Calculated properties

scandium aluminum nitride ScAlN2 [P3m1] / PET-OMat-S (machine-learned potential) / shear modulus (VRH average): 61.63 GPa / E_Hill: 163.4 GPa / elastic constant C11: 248.1 GPa / elastic constant C12: 108.2 GPa / elastic constant C13: 123.3 GPa / elastic constant C33: 204.9 GPa
strontium hafnium tin oxide Sr2HfSnO6 [I4/m] / RPBE / heat of formation: -2.79 eV per atom
hafnium zirconium titanium silicide HfZrTi2Si8 [Amm2], biaxial ε∥ = +1%, (001) plane / r2SCAN / distance from Ti to its farthest first-shell neighbor: 2.787 angstrom / out-of-plane strain ε⊥ for the (001) orientation: -0.754 %
VScGe2O7 [Cmme] / PBE+U / highest spin moment of any atom: 1.880 Bohr magnetons
wurtzite InN [P63mc] / PBE0 / theoretical E_gap: 1.53 eV [observed: band gap = 0.7 eV (photoluminescence)]
Ni2TaSi [P4mm] / PBE / lowest zone-center optical phonon frequency (negative if imaginary): 122.0 cm⁻¹
Ga3AsSb2 [P3m1] / revPBE / heat of formation: -0.23 eV per atom
SnBrI [P3m1] / HSE06@PBE / theoretical direct gap Eg,dir: 2.540 eV
zinc indium sulfide Zn3In2S6 [P3m1], +0.75% axial strain in the [1-100] direction / r2SCAN+D3(BJ) / theoretical direct gap Eg,dir: 0.353 eV [observed: unstrained Zn3In2S6 (P3m1): band gap = 2.8 eV (optical absorption)]
CdSbS2Br [C2/m], +3% axial strain in the [100] direction / PBEsol / mean atomic volume: 24.2 Å3/atom [observed: unstrained CdSbS2Br (C2/m): volume = 24.56 Å³/atom (293 K, diffraction)]
indium telluride InTe, two-dimensional (2D) nanosheet, +1% equibiaxial in-plane strain / PBEsol / effective mass of electrons: 0.14 m0
cotunnite-type PbF2, biaxial ε∥ = +1.2%, (001) plane / vdW-DF-cx / mean atomic volume: 16.2 Å3/atom [observed: unstrained PbF2 (Pnma): volume = 15.91 Å³/atom (diffraction)]
Sb2Se3 [Pnma], -1% axial strain in the [001] direction / PBE+D3(BJ) / lattice parameter along the a axis: 11.72 angstrom / b-axis length: 4.001 angstrom / c-axis lattice parameter: 11.20 angstrom / theoretical density: 6.079 g/cc / mean nearest-neighbour distance: 2.695 angstrom / min. Se–1NN distance: 2.645 angstrom [observed: Sb2Se3 (Pnma): a = 11.68 Å (300 K, on the paper's own axes); unstrained Sb2Se3 (Pnma): density = 5.81 g/cm³ (300 K)]
MgZn2-type Ru2Zr / AM05 / density of states within about 0.4 eV of the Fermi energy: 1.010 states/eV per atom
Sr2BiNbO6 [I4/m] / PBEsol / mean atomic volume: 14.6 Å3/atom
AgH4GaO4 [P2/m] / PBE+D3(BJ) / average nearest-neighbor distance at the 6-coordinate Ag site: 2.495 angstrom
intermetallic FePtNi2 [P4mm] / EAM (force field) / bulk modulus B0: 174 GPa
LaYFe2O6 [P4/mmm] / HSE06 / magnetization M: 1.00 Bohr magnetons per atom
intermetallic VZr [Pm-3m], uniaxial [001] strain of +2.4%, laterally clamped / MACE-MPA-0 (machine-learned potential) / elastic strain energy: 4.254 meV/atom / uniaxial normal stress (compression negative): 3.039 GPa
BiTeCl [P6_3mc], biaxial ε∥ = +4.5%, (0001) plane / LDA / theoretical direct gap Eg,dir: 0.895 eV [observed: unstrained BiTeCl (polar hexagonal layered, P63mc): band gap = 0.7 eV (optical spectroscopy)]
Cd2STe [P3m1], biaxial ε∥ = +1%, (0001) plane / PET-OMat-S (machine-learned potential) / mean atomic volume: 31.4 Å3/atom
Ge5Si [P-3m1], biaxial ε∥ = -2%, (0001) plane / PET-OMAD-S (machine-learned potential) / elastic strain energy: 9.185 meV/atom / direction-averaged in-plane stress σip (positive for tension): -3.405 GPa
Pb2Si4CGe5 [P3m1], on the lattice of Sn2Si4CGe5 / PBE / density of states within about 0.4 eV of the Fermi energy: 0.205 states/eV per atom
Al6P5As [Pmm2], at the lattice parameters of Ga6P5As / PBE / mean nearest-neighbour distance: 2.391 angstrom / average nearest-neighbor distance at the 4-coordinate Al site: 2.401 angstrom